First-principles data

A (110) film of Zr3Ag5 (about 7 Å thick) was studied in optB88-vdW, where its DOS near E_F (about ±0.2 eV) equals 0.793 states/eV per atom.
Within LDA, a (001) slab of orthorhombic perovskite CaIrO3 (7.9 Å thick) is found to have a DOS near E_F (about ±0.2 eV) of 0.687 states/eV per atom.
A (001) slab of orthorhombic AuBi (space group Fddd, no. 70) (11.6 Å thick) was studied in HISS, where its DOS near E_F (about ±0.2 eV) equals 0.393 states/eV per atom.
A (010) slab of monoclinic YWO4 (space group C2/c, no. 15) (16.4 Å thick) was studied in SG4, where its DOS near E_F (about ±0.2 eV) equals 0.504 states/eV per atom.
Hf2TiSe4Te2 (space group C2/m) was studied in rev-vdW-DF2, where its DOS near E_F (about ±0.2 eV) equals 0.262 states/eV per atom.
A (100) slab of tetragonal MgAuZn2 (space group I-4m2, no. 119) (8.1 Å thick) was studied in r2SCAN (remark: doubtful), where its DOS near E_F (about ±0.2 eV) equals 0.285 states/eV per atom.
Within HLE17, a (110) slab of C49 HfGe2 (14.7 Å thick) is found to have a DOS near E_F (about ±0.2 eV) of 0.270 states/eV per atom.
A (100) slab of orthorhombic ZrCoSi (space group Pnma, no. 62) (9.6 Å thick) was studied in PBEsol, where its DOS near E_F (about ±0.2 eV) equals 0.718 states/eV per atom.
A (100) slab of tetragonal CaHfIr (space group P4/nmm, no. 129) (11.2 Å thick) was studied in r2SCAN, where its DOS near E_F (about ±0.2 eV) equals 0.965 states/eV per atom.
An ultrathin sheet of monoclinic HfNbS2Te2 (space group P2/m, no. 10) (1 ML) was studied in r²SCAN+D3(BJ), where its DOS near E_F (about ±0.2 eV) equals 0.573 states/eV per atom.
An ultrathin sheet of orthorhombic ZrSnSe4 (space group Imm2, no. 44) (2-layer-thick film) was studied in rVV10, where its DOS near E_F (about ±0.2 eV) equals 0.188 states/eV per atom.
Within r²SCAN+SOC, NdCo2P2 (space group I4/mmm) is found to have a DOS near E_F (about ±0.2 eV) of 0.407 states/eV per atom, a maximum local spin moment of 2.680 Bohr magnetons and a maximum absolute site-resolved orbital moment m_orb of 0.593 Bohr magnetons. Experiment gives it an ordered moment of 2.78 μB (for Nd, 2 K, neutron powder diffraction).
Within PBEsol, a (110) slab of tetragonal VRhNiZn (space group P4mm, no. 99) (3.8 Å thick) is found to have a DOS near E_F (about ±0.2 eV) of 1.078 states/eV per atom.
A (111) slab of cubic Cu3Sn (space group Pm-3m, no. 221) (4.4 Å thick) was studied in HSE06, where its DOS near E_F (about ±0.2 eV) equals 0.540 states/eV per atom.
Within PBEsol, a (001) slab of tetragonal Pt2Ag3 (space group P4_2/m, no. 84) (8.0 Å thick) is found to have a DOS near E_F (about ±0.2 eV) of 0.794 states/eV per atom.
Within r²SCAN+rVV10, trigonal SnGeTe3 (space group P-31m, no. 162) is found to have a DOS near E_F (about ±0.2 eV) of 0.366 states/eV per atom.
Within HSE06, a (10-10) slab of hexagonal Sc3PtZn3Si2 (space group P-62m, no. 189) (11.3 Å thick) is found to have a DOS near E_F (about ±0.2 eV) of 0.264 states/eV per atom.
Within r2SCAN, a (110) slab of cubic ScPtAgZn (space group F-43m, no. 216) (11.3 Å thick) is found to have a DOS near E_F (about ±0.2 eV) of 0.434 states/eV per atom.
A thin (10-10)-oriented layer of PrCd2 (thickness ~9 Å, Li replacing the outermost Cd atoms) was studied in MGGAC, where its DOS near E_F (about ±0.2 eV) equals 0.775 states/eV per atom, its spin polarization near the Fermi level equals 41.85 % and its maximum local spin moment equals 2.481 Bohr magnetons.
orthorhombic La3PdGe3 (space group Imm2, no. 44) was studied in r²SCAN+D3(BJ)-ATM, where its DOS near E_F (about ±0.2 eV) equals 0.732 states/eV per atom.
A (100) slab of orthorhombic In2Sn5 (space group Immm, no. 71) (5.0 Å thick) was studied in WC (remark: doubtful), where its DOS near E_F (about ±0.2 eV) equals 0.644 states/eV per atom.
Within PBEsol, the (110) surface of Fe2CoPtNi2 (space group P4mm) (7.3 Å film) is found to have a DOS near E_F (about ±0.2 eV) of 1.089 states/eV per atom, a spin polarization near the Fermi level of -63.44 % and a maximum local spin moment of 2.994 Bohr magnetons.
A (11-20) slab of trigonal TiNb3C2As2 (space group P3m1, no. 156) (6.5 Å thick) was studied in HSE06, where its DOS near E_F (about ±0.2 eV) equals 0.333 states/eV per atom.
A (11-20) slab of trigonal TiMo2 (space group P-3m1, no. 164) (8.8 Å thick) was studied in LDA, where its DOS near E_F (about ±0.2 eV) equals 1.105 states/eV per atom.
Within PBEsol, a (11-20) slab of hexagonal ordered Hf0.25Zr0.5Ti0.25N (space group P-6m2, no. 187) (4.6 Å thick) is found to have a DOS near E_F (about ±0.2 eV) of 0.663 states/eV per atom.
Within HSE12s, a thin (100)-oriented layer of TiWCu (≈8-Å-thick layer, indices in the ordered crystal's lattice basis) is found to have a DOS near E_F (about ±0.2 eV) of 0.726 states/eV per atom.
A (010) slab of monoclinic La2Mn2CGe2 (space group C2/m, no. 12) (8.2 Å thick) was studied in HSE06, where its DOS near E_F (about ±0.2 eV) equals 0.419 states/eV per atom, its spin polarization near the Fermi level equals 15.45 % and its maximum local spin moment equals 3.332 Bohr magnetons.
Within PBEsol, a thin (101)-oriented layer of BaSr2In3 (parent-cubic {310} orientation, with a thickness of about 8 Å) is found to have a DOS near E_F (about ±0.2 eV) of 0.677 states/eV per atom.
tetragonal Sr2MgIn2 (space group P4/mbm, no. 127) was studied in HSE06, where its DOS near E_F (about ±0.2 eV) equals 0.578 states/eV per atom.
Within SG4, a (100) slab of tetragonal TiNi2Al5 (space group I4/mmm, no. 139) (3.9 Å thick) is found to have a DOS near E_F (about ±0.2 eV) of 0.835 states/eV per atom.
Within SOGGA, a (010) slab of orthorhombic Co5NiGa6 (space group Cmmm, no. 65) (18.1 Å thick) is found to have a DOS near E_F (about ±0.2 eV) of 0.610 states/eV per atom, a spin polarization near the Fermi level of 11.29 % and a maximum local spin moment of 0.259 Bohr magnetons.
The (010) surface of Pd3Au4 (space group Immm) (5.9 Å film) was studied in r²SCAN+SOC, where its DOS near E_F (about ±0.2 eV) equals 0.694 states/eV per atom.